First-principles data

Within r2SCAN, In3Ga2P4Sb [R3m, rhombohedral] is found to have a unit cell dimension a of 4.131 angstrom, a lattice constant c of 51.18 angstrom, a density ρ of 4.805 g cm⁻³ and an average nearest-neighbor distance ⟨dNN⟩ of 2.480 angstrom.

Within LC-ωPBE, wurtzite cadmium monosulfide (uniaxial [0001] strain of -2%) is found to have a calculated Eg^dir of 7.086 eV. Experimentally, unstrained CdS (P63mc) has a band gap of 2.4 eV (bulk).

Within HISS, NiPtTe10 [C2/m, monoclinic] is found to have a calculated electronic band gap of 0.00 eV.

Within HSE06, Y2PBi [P4/nmm, tetragonal] is found to have a lowest optical-branch frequency at the BZ center (negative for an imaginary mode) of -34.67 cm^-1.

Within r2SCAN, CaMgZn2Bi2N6 [P1, triclinic] (remark: doubtful: the gap is so narrow that the bands may be inverted) is found to have an electron effective mass of 0.09 m_0.

Within SCAN, germanous oxide [P213, cubic] is found to have a calculated Eg^dir of 3.074 eV.

GaAl4P2As3 [I-4m2, tetragonal] (+1.5% strain along [110], no Poisson relaxation) was studied in r2SCAN, where its elastic strain energy equals 1.905 meV atom⁻¹ and its uniaxial stress σ (positive in tension) equals 1.852 GPa.

Within PET-MAD-S 1.6+D3(BJ) (machine-learned potential), La4TeSe3At4 [Cm, monoclinic] (remark: without LO-TO splitting) is found to have a highest Γ-point phonon frequency of 187 cm^-1.

WN [Pm-3m] was studied in mBEEF, where its V/N equals 11.3 A^3/atom. In the lab, WN (P-6m2) shows a volume of 10.23 Å³/atom (diffraction).

Within r2SCAN, In2B5N6P [R3m, rhombohedral] is found to have an E_form of -0.12 eV/atom.

Pb6SnSe7 [I4/mmm, tetragonal] was studied in optB88-vdW, where its calculated electronic band gap equals 0.17 eV.

Within SG4, TaWSi2C4 [P3m1] is found to have a mean density of states in a window of roughly ±0.2 eV centred on EF of 0.300 states/eV per atom.

Ba2Sr2Pd [P4/mmm, tetragonal] was studied in LDA (remark: doubtful: the cell isn't fully relaxed), where its V/N equals 38.6 A^3/atom.

Fe2AsPTe2 [P-1, triclinic] was studied in PBEsol, where its vt (polycrystal) equals 3.700 km s⁻¹ and its Debye characteristic temperature from elastic data equals 474.8 K.

Ca2AuPd [P4/mmm] was studied in LAK, where its mean density of states in a window of roughly ±0.2 eV centred on EF equals 0.411 states/eV per atom and its average electron speed at the Fermi level equals 7.118 10⁵ m/s.

Within optB88-vdW, silver bismuthate [C2/m, monoclinic] is found to have a V/N of 15.6 A^3/atom. When AgBiO3 (R-3) is measured, the volume is 14.81 Å³/atom (diffraction).

HfZrMoRh [P4mm, tetragonal] was studied in SevenNet-0 (machine-learned potential), where its c44 equals 24.40 GPa, its νH equals 0.430, its speed of sound (longitudinal, polycrystalline) equals 4.392 km s⁻¹, its vt (polycrystal) equals 1.538 km s⁻¹ and its Debye characteristic temperature from elastic data equals 197.4 K.

Within PET-OMAD-S (machine-learned potential), wolframite-type indium orthovanadate [P2/c, monoclinic] is found to have a V/N of 11.0 A^3/atom. Experiment gives InVO4 (Cmcm) a volume of 13.53 Å³/atom (diffraction).

FrOsF6 [R-3m, rhombohedral] (biaxially strained by +2% in the (10-10) plane, cell otherwise fixed) was studied in r2SCAN+D3(BJ)-ATM, where its largest atomic spin magnetic moment equals 1.676 μB, its elastic strain energy equals 1.679 meV atom⁻¹ and its average in-plane stress (σxx + σyy)/2 (tensile > 0) equals 0.654 GPa.

Within rMS-RPBEl, cesium hexafluorobromate(V) [R-3m, rhombohedral] is found to have a V/N of 22.9 A^3/atom. In experiments on CsBrF6 (R-3), the volume is 17.48 Å³/atom (diffraction).

Within WC, ScPtAs [F-43m, cubic] is found to have a speed of sound (longitudinal, polycrystalline) of 4.570 km s⁻¹, a vt (polycrystal) of 2.268 km s⁻¹ and a Debye characteristic temperature from elastic data of 284.1 K.

Within LAK, SrAg2S2 [I41/amd, tetragonal] (uniaxial [110] strain of -1%) is found to have a calculated electronic band gap of 2.68 eV.

Nb8Ni3Ru [C2/m, monoclinic] was studied in PBEsol, where its bulk modulus K equals 203 GPa.

Mg3CdSe2Te2 [R3m, rhombohedral] was studied in HSE06, where its calculated electronic band gap equals 2.08 eV.